Computed values

formula; space group; system; theory; remark; result; experiment
In6AlGaSe8; Amm2; -; GGA-PBEsol; -; effective mass of electrons 0.42 m0; -
TaWS3Te; P3m1; -; DFT-LDA; -; mean atomic volume 19.0 Å^3/atom; -
tin(IV) nitride (Sn3N4); P31c, trigonal; -; GGA-PBEsol; -; effective mass of electrons 0.09 m0; -
HfZrSnO6; P3m1; -; GGA-PBE; -; calculated energy gap 2.44 eV; -
Mo2SbS2; P21/m; -; CHGNet 0.3.0 (machine-learned potential); -; mean atomic volume 19.3 Å^3/atom; volume = 18.68 Å³/atom (diffraction)
CoPt2Ni; Cm, monoclinic; uniaxially strained by -0.5% along [100]; PET-OMat-S (machine-learned potential); -; "strain energy 0.251 meV atom⁻¹; σ (uniaxial, tension positive) -1.212 GPa"; -
nickeline (nickel monoarsenide); P6_3/mmc, hexagonal; uniaxially strained by +0.75% along [11-20]; GGA-PBE; -; "electronic density of states near the Fermi level (within about 0.2 eV) 0.602 states/eV per atom; strain energy 0.301 meV atom⁻¹; σ (uniaxial, tension positive) 0.798 GPa"; -
SrCaO2; P4/mmm; -; PET-OMat-S (machine-learned potential); -; "C44 62.05 GPa; Voigt-Reuss-Hill Poisson ratio ν_VRH 0.224; longitudinal wave velocity of the polycrystalline aggregate 6.512 km/s; speed of sound (shear waves, polycrystal) 3.883 km/s; Debye temperature from elastic constants 507.7 K"; -
Ge2Sb2SeSTe3; Cm, monoclinic; under 4 GPa; GGA-PBEsol; -; mean atomic volume 25.5 Å^3/atom; -
rock-salt neodymium monoselenide; -; -; HSE; -; largest local spin magnetic moment μ_spin 2.966 Bohr magnetons; ordered moment = 1.57 μB (cubic, for Nd, 4.2 K)
CuInW2O8; C2/c; -; GGA-PBEsol; doubtful: the result may have an error that comes from the set-up or the analysis; effective mass of electrons 1.30 m0; -
zirconium oxide (ZrO2); P4_2/nmc, tetragonal; uniaxially strained by -1% along [110]; DFT-LDA; -; calculated minimum direct energy gap 4.046 eV; ZrO2 (tetragonal, P42/nmc): smallest direct gap = 5.87 eV (film, nanostructure, 5 nm layers in Al2O3 nanolaminate, Al2O3 absorption subtracted, optical transmission and reflection)